DFT results

Within DFT-r2SCAN, Cs1 Cu3 S3(211) (Pm-3n, cubic) is found to have a WF of 4.6 eV. Within DFT-r2SCAN, Ca4 Ga3 Zn1 (Pmm2, orthorhombic) is found to have a phonon-limited resistivity along the most conductive direction at 300 K of 28.00 μΩ·cm, a ratio of the largest to the smallest principal resistivity of 7.28, a r2SCAN electron-phonon resistivity at 77 K in the Ziman approximation of 11.18 μΩ·cm, a r2SCAN relative temperature coefficient of the electron-phonon resistivity, d(ln ρ)/dT, at 300 K of 0.344 % per K, a Drude mean free time of electrons at 300 K from the r2SCAN functional of 6.9 fs and a ħω_p (r²SCAN) of 3.68 eV. alpha-GeS was studied in Boltzmann transport at a constant relaxation time (r²SCAN's bands fitted to HSE06's, with spin-orbit coupling), where its hole conductivity effective mass at p = 10²¹ cm⁻³ and 600 K equals 1.07 m₀, its CRTA Seebeck coefficient α at a p-type doping level of 10²¹ cm⁻³ and 600 K equals 121 uV/K, its n-type power factor anisotropy at 600 K (best-axis peak over worst-axis value at the same doping) equals 2.5, its thermoelectric power factor (PF) anisotropy ratio, best/worst axis, with hole doping optimised for the best axis (T = 600 K) equals 2.5, its Fermi surface complexity factor at an electron concentration of 10²¹ cm⁻³ and 600 K equals 6.3 and its p-type Fermi surface complexity factor Nv*K* (10²¹ cm⁻³, 600 K) equals 3.1. Gd1 Na1 O6 Ti2 (Cmcm, orthorhombic) was studied in HSE06, on the structure from r²SCAN, of the electrons alone, at long wavelengths, where its optical anisotropy Δn equals 0.117 and its index of refraction equals 2.272. The (100) surface of Hg5CdS6 (C2) was studied in DFT-r2SCAN, where its surface energy per unit area equals 0.2 J/m2. Mg1 P2 Zn2 (P-3m1, trigonal) (temperature: 300) was studied in DFT-r2SCAN, where its maximum directional lattice thermal conductivity at 300 K from the Boltzmann transport equation with r2SCAN equals 3.81 W/m-K, its directionally averaged lattice thermal conductivity κl at 300 K for a monoisotopic composition (Peierls–Boltzmann equation, r2SCAN) equals 3.46 W/m-K, its fractional four-phonon contribution to the inverse lifetime of heat-carrying phonons at 300 K from Boltzmann transport theory at the r2SCAN level equals 10.0 %, its MFP below which phonons contribute 50% of κ_lat at 300 K (r²SCAN, BTE) equals 19.8 nm, its κL along a at 300 K (BTE, r2SCAN) equals 3.81 W/m-K and its component of the lattice thermal conductivity tensor along b at 300 K (DFT-r2SCAN, BTE) equals 3.81 W/m-K. Within r²SCAN+U, Au1 Ba5 O12 V3 (P6_3/m, hexagonal) is found to have a density ρ of 5.35 g/cm3. Sn2TeSe (Pmc21) was studied in DFT-HSE06, where its calculated direct gap Eg^dir equals 1.11 eV. Within r²SCAN+rVV10, ordered Mg0.5Zn0.5Te(210) (P-4m2, tetragonal) is found to have a surface energy per unit area of 0.6 J/m2. CdZnSbAs (P21/c) was studied in DFT-HSE06, where its calculated direct gap Eg^dir equals 0.67 eV. Within DFT-r2SCAN, Au1 S2 V1 (P6_3/mmc, hexagonal) is found to have a mean atomic volume of 17 Å³ per atom. In the lab, it shows a volume of 16.49 Å³/atom (diffraction). CdSb2 (I4122) (temperature: 600, bands: hse06, doping: 19) was studied in Boltzmann transport with scattering in proportion to the density of states (r²SCAN's bands fitted to HSE06's, with spin-orbit coupling), where its thermopower at n = 10¹⁹ cm⁻³ and T = 600 K with a scattering rate proportional to the density of states equals -123 uV/K and its thermopower at 600 K for 10¹⁹ cm⁻³ hole doping with a scattering rate proportional to the density of states equals 187 uV/K. Within DFT-HSE06, Al1 Sb1 (Cm, monoclinic) is found to have a calculated VBM–CBM gap of 0.8 eV. Experiment gives Al1 Sb1 (F-43m) a band gap of 1.63 eV (300 K). Within DFT-r2SCAN, Fe1 Po1 Zr1 (F-43m, cubic) is found to have a net magnetic moment μ of 0.0 μB per atom. Within r²SCAN+rVV10, ordered Mg2.75Hg0.25As2 (C2, monoclinic) is found to have a decomposition energy (negative if stable) of 28 meV/atom. Within DFT-r2SCAN, Cr1 O6 Rh3 (R-3, rhombohedral) is found to have a shear modulus μ of 111 GPa and a Young's modulus E of 290 GPa.